Computed values

Task: estimate the DFT-r2SCAN result for HfNiGe (F4̄3m) (remark: without LO-TO splitting).
Answer: highest Γ-point phonon frequency 246 cm^-1

Q: What does DFT-r2SCAN give for filled skutterudite LaRu₄P₁₂ (remark: without LO-TO splitting)?
A: The highest Γ-point phonon frequency is 430 cm^-1.

Q: What does DFT-r2SCAN give for Au₂InGaO₆ (C2/c) (remark: without LO-TO splitting)?
A: The highest Γ-point phonon frequency is 747 cm^-1.

Task: estimate the r²SCAN+U result for double perovskite La₂CoIrO₆ (remark: without LO-TO splitting).
Answer: highest Γ-point phonon frequency 652 cm^-1

Task: estimate the DFT-r2SCAN result for MgTi2O5 (Cmcm) (remark: without LO-TO splitting).
Answer: highest Γ-point phonon frequency 983 cm^-1
When it is measured, the highest zone-centre phonon is 784 cm⁻¹ (at room temperature, by Raman spectroscopy, on a powder).

Q: What does DFT-r2SCAN give for KZn(HPO₄)(H₂PO₄)·H₂O (P1̄) (remark: without LO-TO splitting)?
A: The highest Γ-point phonon frequency is 3579 cm^-1.

Task: estimate the DFT-r2SCAN result for InAlF6 (R-3) (remark: without LO-TO splitting).
Answer: highest Γ-point phonon frequency 643 cm^-1

Task: estimate the DFT-r2SCAN result for ScAuSi (P6̄m2) (remark: without LO-TO splitting).
Answer: highest Γ-point phonon frequency 323 cm^-1